First-principles data

With TM, we obtain for intermetallic TiPtZn (space group P3̄m1) an atomic volume of 15.0 Å³ per atom. Calculations on ScGaO3 (space group Pcca) with r²SCAN yield an atomic volume of 11.6 Å³ per atom. When La3InN (Pm-3m) is measured, the volume is 26.96 Å³/atom (diffraction). Calculations on antiperovskite La₃InN (space group Pm3̄m) with r²SCAN yield an atomic volume of 27.2 Å³ per atom. With PBEsol, we obtain for double perovskite Ba₂YSbO₆ an atomic volume of 14.8 Å³ per atom. With HSE06+D3, we obtain for CdPSeO₂ (space group C2/m) an atomic volume of 18.9 Å³ per atom. With HSE06, we obtain for Sc₃As₂S (space group Immm) (at 5 GPa) an atomic volume of 18.6 Å³ per atom. With r²SCAN, we obtain for ordered Sn₀.₂Si₀.₈C (space group Imm2) an atomic volume of 11.3 Å³ per atom. As measured, NaNbO2 (P63/mmc) has a volume of 11.01 Å³/atom (diffraction). With vdW-DF-cx, we obtain for the sodium niobium oxide NaNbO₂ (space group R3m) an atomic volume of 11.1 Å³ per atom.